First-principles data

Compound & Space group & System & Method & Remark & Result & experimental value \\
\hline
Ga1 Sb3 Sn1 Zn1 & Imm2 & - & r2SCAN+rVV10 & - & bulk modulus B 51 GPa & - \\
Cu2MoO4 & R-3 & - & r2SCAN+U & - & density ρ 4.77 g/cc; formation energy with respect to competing phases 85 meV per atom & - \\
Pd11 Ta2 Ti7 & P4mm & no spin & r2SCAN & - & volume 15.7 Å3/atom & - \\
ordered InSb$_{0.75}$As$_{0.25}$ & P$\bar{4}$3m & - & r2SCAN+rVV10 & - & density ρ 5.66 g/cc; formation energy with respect to competing phases 15 meV per atom; cohesive energy (E$_{coh}$) 2.98 eV per atom & - \\
Br1 C8 Sc6 Ta3 & P$\bar{3}$1m & - & r2SCAN & - & G 148 GPa; Young's modulus E 355 GPa & - \\
Al5 Be1 Li4 Mg4 Na1 Te20 Zn5 & I$\bar{4}$ & - & r2SCAN & - & G 16 GPa; Young's modulus E 43 GPa & - \\
O5 Ta1 V1 & Pnma & Ag interstitial & r2SCAN & may include the filling of a band & binding energy of a single interstitial Ag atom -1.22 eV & - \\
LaVO4 & P21/c & - & HSE06 & - & computed minimum direct energy gap 5.25 eV; computed band gap including spin-orbit coupling 5.15 eV & band gap 3.5 eV (monoclinic monazite, powder) \\
Cd1 I3 In1 & Pmma & - & optB88-vdW & - & volume 39.8 Å3/atom & - \\
Ag2 Ir4 Na1 Sc5 & P4/nmm & - & r2SCAN & - & volume 18.2 Å3/atom & - \\
Ge1 Mg1 Na2 O4 & Pc & - & r2SCAN & - & G 33 GPa; Young's modulus E 86 GPa & - \\
Mg4 Po1 Se3 & P$\bar{6}$m2 & - & r2SCAN & - & formation energy per atom -1.21 eV per atom & - \\
Cu12 O18 Si5 Sn1 & P1 & - & B3LYP & - & computed VBM–CBM gap 1.91 eV & - \\
Co1 Ge1(011) & Pnma & - & r2SCAN & - & adsorption energy of intact H$_2$ (r²SCAN) -0.42 eV & - \\
ordered BeTe$_{0.2}$S$_{0.8}$ & P2$_1$ & - & HSE06 & - & computed VBM–CBM gap 4.03 eV & - \\
Al16 Ir19 Si26 & C2 & - & r2SCAN & - & G 74 GPa; Young's modulus E 196 GPa & - \\
Hf5 N6 Sn2 Ti2 & P$\bar{3}$m1 & - & r2SCAN & - & formation energy per atom -1.55 eV per atom & - \\
MnPo2 & P-3m1 & - & r2SCAN+rVV10 & - & volume 29.1 Å3/atom & - \\
ordered ZnSn$_{0.5}$Si$_{0.5}$N$_2$ & Pmn2$_1$ & - & r2SCAN & - & computed VBM–CBM gap 1.60 eV & - \\
Cd1 H6 N2 O6 P2 & P3 & - & r2SCAN+D4 & - & density ρ 3.12 g/cc; formation energy with respect to competing phases 12 meV per atom & - \\
Al31Bi2Sb15As16 & P1 & - & HSEsol & - & volume 25.8 Å3/atom & - \\
AcTaO4 & I41/a & - & r2SCAN & - & formation energy per atom -3.51 eV per atom & - \\
Ca1 Mn2 O14 P4 & P1 & neutral Mn-site vacancy, Mn-rich & r2SCAN+U & - & energy of formation 9.23 eV & - \\
Cr7 Mg5 O16 & C222$_1$ & - & r2SCAN+U & - & bulk modulus B 183 GPa & - \\
Al5 Cu2 Li3 S10 & I$\bar{4}$2d & - & r2SCAN & - & high-frequency dielectric constant ε$_∞$ (r2SCAN) 4.77 & - \\
ordered In$_{0.5}$Ga$_{0.5}$As & P$\bar{4}$2c & - & r2SCAN+rVV10 & - & density ρ 5.51 g/cc; formation energy with respect to competing phases 16 meV per atom; cohesive energy (E$_{coh}$) 3.33 eV per atom & - \\
C6 Cs1 & P6/mmm & - & r2SCAN & - & density ρ 3.57 g/cc; formation energy with respect to competing phases 8 meV per atom; cohesive energy (E$_{coh}$) 6.69 eV per atom; total density of states (TDOS) at E$_F$ 0.23 per eV per atom & - \\
In1 O5 P1 Zn1 & Pnma & - & HSE06 & - & computed VBM–CBM gap 4.68 eV & - \\
Al2 C35 O1 Si34 & Pm & - & r2SCAN & - & formation energy with respect to competing phases 28 meV per atom & - \\
Hf1 O5 Sc2 & P$\bar{1}$ & - & r2SCAN & - & volume 11.6 Å3/atom & - \\
Sc2Zr2Tl4C3 & P-3m1 & - & r2SCAN & - & formation energy per atom -0.59 eV per atom & - \\
SrCa2Cu2ZnSi3 & Cmcm & - & LDA & - & density ρ 4.08 g/cc; formation energy with respect to competing phases 43 meV per atom; total density of states (TDOS) at E$_F$ 0.38 per eV per atom & - \\